* Y0.5Sc0.5B2 (P6/mmm), random alloy: DFT-r2SCAN mean atomic volume 11.1 A^3/atom
* LaV0.75Sc0.25O3 (P21/c), random alloy: r²SCAN+U mean atomic volume 12.5 A^3/atom
* Nb0.125Zr0.875O2 (P21/c), chemically disordered alloy: DFT-r2SCAN mean atomic volume 11.7 A^3/atom
* podlesnoite (BaCa2(CO3)2F2): DFT-r2SCAN mean atomic volume 13.2 A^3/atom; vs expt.: volume 13.27 Å³/atom (diffraction)
* Al0.938Mo0.062P (F-43m), random alloy: DFT-r2SCAN mean atomic volume 20.6 A^3/atom
* CaRh0.25Zr0.75O3 (Pnma), chemically disordered alloy: DFT-r2SCAN mean atomic volume 12.5 A^3/atom
* CuNiF5 (P-1): DFT-r2SCAN mean atomic volume 11.7 A^3/atom
* Sr2FeIr (R3m): r²SCAN+rVV10 mean atomic volume 31.2 A^3/atom
* YPd0.762Ni0.238Al (P-62m), random alloy: DFT-r2SCAN mean atomic volume 19.4 A^3/atom
* pyrochlore La2Hf2O7 (Fd-3m): DFT-r2SCAN mean atomic volume 14.2 A^3/atom
* Te0.259Zr0.741Se2 (P-3m1), chemically disordered alloy: r²SCAN+rVV10 mean atomic volume 26.3 A^3/atom
* Chevrel-phase BaMo6S8: DFT-r2SCAN mean atomic volume 20.1 A^3/atom; vs expt.: volume 19.54 Å³/atom (177 K, diffraction)